When C$_{4}$H$_{9}$NO$_{2}$S [No. 2] is calculated with HSE06+D3, the calculated bandgap is 5.8 eV.
We ran GGA-PBEsol on RhLaSiP [No. 129] and found that its calculated bandgap is 0.0 eV.
When BiAs$_{2}$PSe$_{2}$Te$_{4}$ [No. 6] is calculated with HSE06, the calculated bandgap is 0.5 eV.
We ran HSE06 on Zr$_{3}$Hf$_{3}$GeSi$_{2}$ [No. 189] (+1% biaxial strain in the (11-20) plane) and found that its calculated bandgap is 0.0 eV.
When ScTe$_{2}$ [No. 71] is calculated with HSE06, the calculated bandgap is 0.0 eV.
When YCO [No. 12] is calculated with optPBE-vdW, the calculated bandgap is 3.1 eV.
We ran HSE06 on ordered CdS$_{0.5}$Se$_{0.5}$ [No. 70] and found that its calculated bandgap is 0.7 eV.
When Nb2FeIr2CoAl2 [P-4m2] is calculated with HSE06 (remark: doubtful), the calculated bandgap is 0.3 eV.
We ran WC on Cd$_{3}$Au$_{4}$Zr$_{2}$ [No. 164] and found that its calculated bandgap is 0.0 eV.
We ran r2SCAN+D3(BJ) on C$_{14}$H$_{4}$S$_{12}$ [No. 2] and found that its calculated bandgap is 1.2 eV.
We ran MGGAC on Cr$_{5}$Nb$_{3}$ [No. 65] and found that its calculated bandgap is 0.0 eV.
We ran GGA-PBEsol on ordered Mg$_{0.5}$Zn$_{0.5}$CuO$_{2}$ [No. 25] (Pmm2 order with 100% unlike pairs) and found that its calculated bandgap is 0.0 eV.
We ran r²SCAN on Zn$_{2}$CuMgSe$_{4}$ [No. 121] and found that its calculated bandgap is 0.0 eV.
We ran PBEsol+SOC on Co3Pt2 [P-3m1] (-0.75% biaxial strain in the (0001) plane) and found that its calculated bandgap is 0.0 eV.
We ran rVV10 on Ti$_{2}$TaSe$_{6}$ [No. 12] (-3.6% biaxial strain in the (001) plane, other dimensions held) and found that its calculated bandgap is 0.0 eV.
When VBaCl$_{6}$ [No. 148] is calculated with GAM, the calculated bandgap is 0.0 eV.
We ran MVS on Pb$_{2}$MgSeTe$_{2}$ [No. 71] and found that its calculated bandgap is 1.1 eV.
We ran HSE06 on LiSrAs [No. 194] and found that its calculated bandgap is 1.9 eV.
We ran HSE06 on Co$_{2}$Pt$_{5}$Zr [No. 139] (spins ferromagnetic) and found that its calculated bandgap is 0.0 eV.
When InSr [No. 166] (started as R-3m) is calculated with r2SCAN+D3(BJ)-ATM, the calculated bandgap is 0.0 eV.
We ran HSE06 on Ga$_{2}$InSe$_{4}$ [No. 111] (+2.4% biaxial strain in the (100) plane, other dimensions held) and found that its calculated bandgap is 0.0 eV.
When Fe$_{2}$BiLaO$_{6}$ [No. 31] is calculated with HSE06, the calculated bandgap is 2.0 eV. As measured, Fe2BiLaO6 (orthorhombic perovskite, Pnma) has a band gap of 2.17 eV (ceramic, UV-Vis-NIR diffuse reflectance).
When ordered BaSn$_{0.5}$Ge$_{0.5}$O$_{3}$ [No. 123] is calculated with LDA, the calculated bandgap is 0.0 eV.
When AlCr$_{4}$CuSe$_{8}$ [No. 216] (+2% uniaxial strain along [110]) is calculated with LDA, the calculated bandgap is 0.0 eV.